DFT results

Compound	Space group	Case	Method	Calculated bandgap energy [eV]	observed
PbHg4CdZn3Sn3O16	P2, monoclinic	-	DFT-HSE06	1.34	-
LiSi2N3	Cmc2_1, orthorhombic	-	DFT-r2SCAN	5.75	band gap 6.4 eV (powder)
ZrTi3Re4 intermetallic	Im-3m, cubic	-	DFT-PBEsol	0.00	-
Ir2GaAl intermetallic	P4/mmm, tetragonal	-	DFT-PBEsol	0.00	-
tungsten oxide W3O7	P3, trigonal	-	DFT-HSE06	0.00	-
Cd3Te2Se	Cc, monoclinic	-	DFT-HSE06	1.46	-
SrNiTeO6	P312, trigonal	-	DD-RSH-CAM with spin-orbit coupling	4.82	-
scandium zirconium oxide Sc3ZrO	P4/mmm, tetragonal	-	DFT-r2SCAN	0.00	-
hafnium zirconium aluminum carbide Hf2ZrAlC2	P6_3/mmc, hexagonal	-	DFT-r2SCAN	0.00	-
cesium scandium niobium oxide Cs3ScNb2O8	P-3m1, trigonal	-	G0W0 with spin-orbit coupling	6.73	-
InSbO4 (indium antimonate)	I4_1md, tetragonal	-	DFT-HSE06	2.21	-
tantalum nickel silicide Ta4Ni3Si2	P-62m, hexagonal	-	DFT-r2SCAN	0.00	-
beryllium zinc phosphide BeZn2P2	I-42d, tetragonal	-	DFT-r2SCAN	0.75	-
SiO2 (silicon dioxide)	R-3m, rhombohedral	-	DD-r2SCANH	10.17	SiO2 (amorphous, fused silica): band gap 9.0 eV (298 K)
V2CrFe intermetallic	Fm-3m, cubic	-	DFT-r2SCAN	0.00	-
NaCuTa2O6	P42/nmc	-	DFT-HSE06	1.33	-
Zn8TeSe7	F-43m, cubic	-	DD-r2SCANH with spin-orbit coupling	2.31	-
tantalum telluride TaTe	P-6m2, hexagonal	-	r2SCAN+rVV10	0.00	-
BeGa2SiAs4	I-42m, tetragonal	-	G0W0 with spin-orbit coupling	1.92	-
LaBN2	R-3c, rhombohedral	-	evGW0	3.67	-
MoAl3 intermetallic	Immm, orthorhombic	treated as non-magnetic	DFT-r2SCAN	0.00	MoAl3 (phase not stated): band gap 0 eV (metallic, no gap)
B4C (tetraboron carbide)	P2_1/m, monoclinic	-	DD-r2SCANH	4.04	B4C (R-3m): band gap 2.09 eV (boron carbide, exact stoichiometry not stated; later revised value)
LaYScAlO6	P2_1, monoclinic	-	evGW0	7.99	-
tantalum boride Ta5B6	Cmmm, orthorhombic	-	DFT-r2SCAN	0.00	-